Computed values

crystal  symmetry  system  functional  remark  result  experiment
α-cristobalite silica  P41212, No. 92  neutral Si vacancy defect, calculated in a cell of 24 atoms  HSE06@PBE  -  calculated widest gap near the Fermi level 3.813 eV; calculated gap between filled and empty levels 1.766 eV; net spin moment of the cell 4 μB; largest spin moment on one atom 0.561 μB  undoped SiO2 (phase not stated): band gap 9.0 eV (indirect)
zinc gallate spinel  -  neutral antisite Ga on the Zn sublattice, calculated in a cell of 28 atoms  HSE  -  calculated widest gap near the Fermi level 3.576 eV; calculated gap between filled and empty levels 0.000 eV  -
Ge2SiN4  Cc  neutral N interstitial, 28-atom cell  HSE06@PBE  doubtful  calculated widest gap near the Fermi level 1.530 eV  -
ordered Si0.5Ge0.5  P-1, No. 2  -  GGA-PBEsol  -  calculated widest gap near the Fermi level 0.425 eV; calculated gap between filled and empty levels 0.425 eV  Si0.5Ge0.5 (alloy, amorphous): optical gap 1.43 eV (film, hydrogenated a-Si,Ge:H, about 50 at.% Ge, magnetron sputtered, Tauc plot)
CdTiPAs  R3m  O substituting for P, 25% O  GGA-PBEsol  -  calculated widest gap near the Fermi level 0.450 eV; calculated gap between filled and empty levels 0.000 eV  -
lanthanum scandium tantalum oxide LaScTa2O8  Cm, No. 8  neutral native O interstitial, calculated in a cell of 24 atoms  GGA-PBEsol  -  calculated widest gap near the Fermi level 3.142 eV; calculated gap between filled and empty levels 3.142 eV  -
yttrium scandium gallium nitride Y3Sc4GaN8  Pmmm, No. 47  neutral native Ga interstitial, calculated in a cell of 32 atoms  r²SCAN  -  calculated widest gap near the Fermi level 0.294 eV; calculated gap between filled and empty levels 0.000 eV  -
TaNbO5  Pmm2  -  SCAN  -  calculated widest gap near the Fermi level 1.994 eV; calculated gap between filled and empty levels 1.994 eV  -
enargite-type copper thiophosphate  -  neutral Cu vacancy defect (site 2 of 2), calculated in a cell of 32 atoms  PBE+D3(BJ)  -  calculated widest gap near the Fermi level 1.416 eV; calculated gap between filled and empty levels 0.000 eV  -
B1 lead selenide  -  neutral native Pb interstitial, calculated in a cell of 32 atoms  optB86b-vdW  -  calculated widest gap near the Fermi level 0.294 eV; calculated gap between filled and empty levels 0.000 eV  undoped PbSe (halite, Fm-3m): band gap 0.26 eV (298 K)
HfTiO4  P-421m  neutral O interstitial, 24-atom cell  GGA-PBE  -  calculated widest gap near the Fermi level 2.568 eV; calculated gap between filled and empty levels 2.568 eV  HfTiO4 (orthorhombic, Pbcn): optical gap 3.42 eV (film, as deposited, indirect allowed transition, XPS Hf:Ti 0.48:0.52, optical absorption)
ordered InTe0.25Se0.5S0.25  P3m1, No. 156  substitutional Al impurity at the In site (site 2 of 4), site fraction 1/16  PBE+D3(BJ)  -  calculated widest gap near the Fermi level 0.234 eV; calculated gap between filled and empty levels 0.234 eV  -
gallium aluminum arsenide GaAl5As6  Cm, No. 8  -  PBE0@PBE  -  calculated widest gap near the Fermi level 2.924 eV; calculated gap between filled and empty levels 2.924 eV  -
indium gallium sulfide InGaS3  R32, No. 155  neutral antisite Ga on the In sublattice, calculated in a cell of 30 atoms  AM05  doubtful: the k-points may have missed a band edge, or a crossing of bands  calculated widest gap near the Fermi level 0.353 eV; calculated gap between filled and empty levels 0.353 eV  undoped InGaS3 (P61): band gap 2.73 eV (imaging spectroscopic ellipsometry)
InAlN2  Cm  neutral In vacancy, under +1% of biaxial strain in the (10-10) plane (on the ordered crystal's own axes), 32-atom cell  HSE06@PBE  doubtful  calculated widest gap near the Fermi level 0.887 eV  Al0.5In0.5N (alloy, wurtzite, P63mc): optical gap 2.56 eV (film, sputtered on sapphire, degenerate n-type 10^20-10^21 cm-3, Burstein-Moss shifted)
In2Ge2O7  Fd-3m  -  HSE06@PBE  -  calculated widest gap near the Fermi level 3.278 eV; calculated gap between filled and empty levels 3.278 eV  In2Ge2O7 (C2/m): band gap 4.43 eV